Calculated properties

We ran PBE on Bi6Sb2AsPO8Cl2 (space group P1) and found that its cell volume per atom is 19.4 A^3/atom. We ran vdW-DF-cx on the (010) surface plane of La2KRbTe4 (space group No. 12) (4.7 Å thick film) and found that its electron affinity is 2.44 eV. When an atomically thin sheet of lead bromide (PbBr2) is calculated with HSE06, the electron affinity is 4.08 eV. When a sheet of WVSeS3 is calculated with r2SCAN (remark: doubtful), the WF is 5.63 eV. We ran r2SCAN on the (11-20) surface plane of AlBN2 (space group No. 160) (8.5 Å thick film) and found that its electron affinity is 2.17 eV. We ran SevenNet-l3i5 (machine-learned potential) on Fe2CaPAs (space group No. 107) and found that its cell volume per atom is 15.8 A^3/atom. We ran PBEsol on P substituting for S in Ge2STe (space group Pm) (25% P) and found that its theoretical HOMO-LUMO gap is 0.000 eV. When the (010) surface plane of Ga2ZrScGe2 (space group No. 38) (7.7 Å thick film) is calculated with LDA (remark: doubtful: it includes the strain energy of another functional's geometry), the surface energy σ is 1.52 J/m2. When the (010) surface plane of monoclinic TaBiBa2O6 (12.2 Å thick film) is calculated with PBE, the electron affinity is 2.62 eV. We ran HSE06@PBE on the (11-20) surface plane of AlGaN2 (space group No. 156) (7.9 Å thick film) and found that its theoretical bandgap is 3.42 eV. We ran HSEsol on Zn at the In position (Zn_In) in InSc2YN4 (space group No. 119) ((001)-oriented, in-plane biaxial strain of -0.75%, 1 of 5 sites doped) (remark: doubtful) and found that its total spin magnetic moment of the cell is 0.000 μB and its maximum spin magnetic moment on a single atom is 0.000 μB. We ran PBEsol on the (110) surface plane of zinc-blende aluminum phosphide (space group No. 216) (9.7 Å thick film) and found that its IP is 5.72 eV. When the (010) surface plane of Al3GaN4 (space group No. 8) (7.8 Å thick film) is calculated with MACE-MPA-0 (machine-learned potential), the surface energy σ is 1.96 J/m2. We ran PBE on the (110) surface plane of NbTa2C2Si (space group No. 107) (6.6 Å thick film) and found that its near-Fermi-level density of states (DOS, window half-width ≈ 0.2 eV) is 0.512 states/eV per atom. When a neutral Hf vacancy (next to 1 C and 5 N) in Hf4CN3 (space group Cmmm) (32-atom cell) is calculated with rev-vdW-DF2, the near-Fermi-level density of states (DOS, window half-width ≈ 0.4 eV) is 0.212 states/eV per atom. When a sheet of Mo3WTe8 is calculated with revPBE, the WF is 4.34 eV. We ran SCAN on a sheet of BiSbTe3 (space group R3m) (2 layers) and found that its direction-averaged hole mass m_h (harmonic mean) is 0.186 m_0. We ran PBE on the (11-20) surface of WC-type MoN (space group P-6m2) (4.3 Å film) and found that its average distance from each atom to its closest neighbor is 2.090 angstrom, its geometric slab thickness excluding atomic radii is 2.717 angstrom and its min. internuclear distance is 2.062 angstrom. When a sheet of BiSbSeTe2 (space group Pm) (2 layers) is calculated with PBE+D3(BJ), the energy of cleavage is 0.42 J/m2. When the (010) surface of Hf4ZrN5 (space group Immm) (4.5 Å film) is calculated with r2SCAN, the near-Fermi-level density of states (DOS, window half-width ≈ 0.2 eV) is 0.433 states/eV per atom. We ran PBEsol on the (110) surface of GeSiO4 (space group C2221) (10.0 Å film) and found that its IP is 8.06 eV. We ran PBE+D3(BJ) on an atomically thin sheet of Ga2TeSe (space group No. 160) (layer count 1) and found that its theoretical bandgap is 1.23 eV. Experimentally, GaTe0.5Se0.5 (alloy, monoclinic, C2/m) has a band gap of 1.8 eV (nanostructure, photoluminescence). When the (11-20) surface plane of theta-tantalum nitride (space group No. 187) (10.2 Å thick film) is calculated with PBE, the WF is 4.42 eV. Experiment gives TaN (phase not stated) a work function of 4.3 eV (film, approximate, gate metal). We ran LDA on the (11-20) surface plane of magnesium germanium nitride (MgGeN2) (space group No. 156) (9.6 Å thick film) and found that its IP is 5.12 eV.